According to HSE06, AlW2Ta2 in #139 (same cell size and shape as Ta2W2Cu) has a calculated band gap of 0.00 eV.

At the PBEsol level, Ge5SSeTe3 in Cm (+2% biaxial strain in the (001) plane) shows a calculated band gap of 0.27 eV.

At the HSE06 level, KScSe2 in #160 shows a calculated band gap of 2.55 eV.

At the r2SCAN level, gallium niobate in #82 shows a calculated band gap of 5.63 eV.

At the r2SCAN+D4 level, Cu2RbCs3P2 in #6 ((100) in-plane biaxial strain of -2.4%) shows a calculated band gap of 1.02 eV.

According to HSE06, BaRaCaSeO6 in F-43m (on the lattice of BaRaCaTeO6) has a calculated band gap of 3.53 eV.

At the r2SCAN+D3(BJ)-ATM level, LaSeBr in #129 shows a calculated band gap of 1.22 eV.

According to HSE06, PbTa2 in #139 ((110) in-plane biaxial strain of -3.6%) has a calculated band gap of 0.00 eV.

At the MN12-SX level, ZnPdLa2O6 in #148 shows a calculated band gap of 3.55 eV.

At the RS-DDH level, CsKSn2O3 in C2 shows a calculated band gap of 2.73 eV.

According to PBE0, 1T-HfS2 in P-3m1 has a calculated band gap of 2.71 eV. In the lab, it shows a band gap of 1.96 eV (1T octahedral layered).

According to HSEsol, Sn2YZn in #123 (same cell size and shape as MgYSn2) has a calculated band gap of 0.00 eV.